NiC2O4 [P21/c] was studied in PBEsol, where its lattice parameter along the a axis equals 5.268 Å, its lattice parameter b equals 4.956 Å, its c-axis lattice parameter equals 5.944 Å, its crystal density equals 3.634 g/cm³, its ⟨d_NN⟩ equals 1.364 Å and its ∠(a, c) of the conventional cell equals 120.2 deg. In the lab, it shows b = 5.168 Å (X-ray powder diffraction refinement, on the paper's own axes).
rhombohedral caesium hexafluorobromate [No. 166] (-3% uniaxial deformation along [0001]) was studied in PBEsol (remark: doubtful), where its electron effective mass equals 2.13 mₑ.